DFT results

TiMoS3Se [P3m1] by optB88-vdW → average volume per atom 19.5 Å³ per atom
BaMg4Pb2Si [P4/mmm] by PET-MAD-S 1.6 (machine-learned potential) → average volume per atom 27.2 Å³ per atom
ZrNbW [Imma] by HSE06 hybrid DFT → average volume per atom 19.1 Å³ per atom
ScPt2Zn3 [Cmmm] by r2SCAN meta-GGA → average volume per atom 16.1 Å³ per atom
In2B3Sb5 [R3m] by GGA-PBEsol → average volume per atom 23.0 Å³ per atom
GaAl2AsP2 [Cm] by GGA-PBEsol → average volume per atom 21.1 Å³ per atom
Pb4HgSe3Te2 [R3m] by optB88-vdW → average volume per atom 31.8 Å³ per atom
MgYTeSe [Cm] by r2SCAN meta-GGA → average volume per atom 25.0 Å³ per atom
Cu2HgSnS4 [I-4] by vdW-DF3-opt2 → average volume per atom 21.5 Å³ per atom
Y2C electride [R-3m], -0.8% isotropic strain within the (0001) plane by HSE12s → average volume per atom 22.8 Å³ per atom [experiment: unstrained Y2C (R-3m): volume 22.71 Å³/atom (diffraction)]
Zr2C [P42/mnm] by r2SCAN meta-GGA → average volume per atom 17.2 Å³ per atom
FeSn [Cmmm] by GGA-PBEsol → average volume per atom 17.1 Å³ per atom [experiment: FeSn (P6/mmm): volume 18.15 Å³/atom (diffraction)]
wurtzite AlSb by WC → average volume per atom 29.1 Å³ per atom [experiment: AlSb (F-43m): volume 28.86 Å³/atom (diffraction)]
RhAlCl6 [C2] by rVV10 → average volume per atom 22.4 Å³ per atom
Rh10SnPb [C2/m], +1% [100] uniaxial strain by r2SCAN meta-GGA → average volume per atom 14.9 Å³ per atom
B1 ZrN, -3% isotropic strain within the (111) plane by TM → average volume per atom 11.6 Å³ per atom [experiment: unstrained ZrN (Fm-3m): volume 11.99 Å³/atom (diffraction)]
In5Al3N8 [Cm] by MS0 → average volume per atom 13.5 Å³ per atom
LiSrP [R-3m] by SOGGA → average volume per atom 26.0 Å³ per atom
Ti3Mo2Al [P4/mmm] by OFR2 → average volume per atom 15.8 Å³ per atom
LaAlGe [I4_1md] by PET-OMAD-S (machine-learned potential) → average volume per atom 22.9 Å³ per atom [experiment: volume 23.23 Å³/atom (diffraction)]
BiSb [R3m] by HSE06 hybrid DFT → average volume per atom 33.7 Å³ per atom
Y2BiO2 [I4/mmm], -2.4% biaxial strain in the (100) plane by GGA-PBEsol → average volume per atom 19.1 Å³ per atom
ZrS [P4/nmm], -1% biaxial strain in the (001) plane by HSE06 hybrid DFT → average volume per atom 17.5 Å³ per atom [experiment: unstrained ZrS (P4/nmm): volume 19.88 Å³/atom (diffraction)]
TiNbSnC [P-6m2] by rMS-RPBEl → average volume per atom 15.3 Å³ per atom
Ti2CoPtNi2Zn2 [C222] by DFT-LDA → average volume per atom 12.3 Å³ per atom
HfZrO4 [Cmmm], +0.5% isotropic strain within the (100) plane by PET-MAD-S 1.6 (machine-learned potential) → average volume per atom 12.8 Å³ per atom
ZrSe2 [R-3m], -1.5% biaxial strain in the (0001) plane by optB88-vdW → average volume per atom 26.0 Å³ per atom
LaZrNi2Ge2 [P-3m1] by HSEsol+SOC → average volume per atom 17.8 Å³ per atom
W3TiC4 [P-6m2] by r2SCAN meta-GGA → average volume per atom 10.5 Å³ per atom
CaSnTe2 [P4/mmm] by SevenNet-l3i5 (machine-learned potential) → average volume per atom 33.0 Å³ per atom
Zr2TiRh [P4/mmm] by HSE06 hybrid DFT → average volume per atom 18.7 Å³ per atom
CaYZn4 [F-43m] by DFT-LDA → average volume per atom 17.7 Å³ per atom